Simulation summary

PtPd₂NiGe₂ [P-4m2] by r²SCAN -> ρ × λ parallel to the c axis 48.53 10⁻¹⁶ Ω m²
Au4Si [Im-3m] by AM05 -> formation energy per atom 0.1 eV per atom
BeZn₂SeTe₂ [Imm2] by HSE06 -> theoretical bandgap energy 2.5 eV
8H-SiC [P63mc] by r2SCAN+D3(BJ)-ATM (remark: without LO-TO splitting) -> highest Γ-point phonon frequency 973 1/cm [measured: SiC (3C (zinc blende), F-43m): highest zone-centre phonon = 797.5 cm⁻¹ (292 K, FTIR reflectance)]
Mo₂RuNi [Pmm2] by PBEsol -> compression modulus 282 GPa
Rb₄Li₂BiSb [Amm2] by HSEsol -> G_VRH 7.27 GPa, E_VRH 18.60 GPa, highest Gamma-point phonon wavenumber of the calculated cell 434.6 1/cm, ΔH_mix relative to Rb₂LiBi (Cmcm) and Rb₂LiSb (Cmcm) 0.302 meV/atom, ν (Hill average) 0.279, longitudinal sound velocity vl (polycrystalline) 2.550 km s⁻¹
Sc₂TiAlN [P4/mmm] by PBEsol (remark: without LO-TO splitting) -> highest Γ-point phonon frequency 582 1/cm
Si₂ClF₅ [I4mm] by LDA (remark: doubtful: it relaxed to a cell whose proportions differ from the given one's by over 8%) -> lowest zone-centre optic mode frequency (negative when imaginary) -74.01 1/cm
BaPbF2Br2 [P4mm] by revTPSS -> theoretical minimum vertical band gap 3.447 eV
Mg₃HgS₄ [P-43m] by r²SCAN (remark: doubtful: two programs disagree under PBEsol) -> lowest zone-centre optic mode frequency (negative when imaginary) 56.13 1/cm
Ge₃Si₃C₂ [Pmm2] by N12 -> atomic volume 15 Å³ per atom
Y₄Hf₃ZrP₄ [C2/m] by PET-OMat-S (machine-learned potential) -> compression modulus 102 GPa